We ran DFT (PBE) on Au5Al (R32, #155) and found that its enthalpy of formation is -0.15 eV atom⁻¹. We ran DFT-LDA on zinc monoxide (remark: without LO-TO splitting) and found that its ω_max(Γ) is 550 cm⁻¹. In experiments on it, the highest zone-centre phonon is 551.7 cm⁻¹ (single crystal, 10 K, inelastic neutron scattering). We ran DFT (PBE) on ordered SnZr0.5Ti0.5O3 (R3m, #160) and found that its theoretical density is 5.631 g/cc, its mean NN distance is 2.016 angstrom, its lattice constant a is 5.778 angstrom, its c is 14.46 angstrom and its shortest Sn–X distance (X any atom) is 2.256 angstrom. When BC2N (P2221) (-0.8% biaxial strain in the (010) plane) is calculated with DFT (PBEsol), the min. optical phonon freq. at Γ (imag. as negative) is 690.2 cm⁻¹ and the average high-frequency dielectric constant is 5.647. When SnC5Si2 (Cm, #8) is calculated with PET-OMat-S (machine-learned potential), the enthalpy of formation is 0.62 eV atom⁻¹. We ran MACE-MPA-0 (machine-learned potential) on Ca2TiRuO6 (P4/mmm) (remark: without LO-TO splitting) and found that its ω_max(Γ) is 780 cm⁻¹. We ran PBE+D3(BJ) on ordered InTe0.25Se0.25S0.5 (P3m1, #156) (remark: without LO-TO splitting) and found that its ω_max(Γ) is 256 cm⁻¹. We ran GFN1-xTB (tight binding) on a sheet of NbWS2Se2 (in-plane strain: +1.5%, biaxial) and found that its calculated E_g is 0.00 eV. When ordered Cd0.75Hg0.25S0.5Se0.5 (Pmm2, #25) (+0.75% biaxial strain parallel to (100)) is calculated with mBJ+SOC, the m_h* (harmonic average over directions) is 0.428 m_e. We ran DFT-LDA on ordered Si0.5Ge0.5 (Ama2, #40) and found that its calculated lowest direct band-gap energy E_dir is 0.348 eV. We ran DFT (PBE) on LuMo2Fe10 (Immm, #71) and found that its enthalpy of formation is -0.02 eV atom⁻¹. When HfZr2N3 (Cm, #8) is calculated with DFT (PBEsol), the cell volume per atom is 11.7 A^3/atom.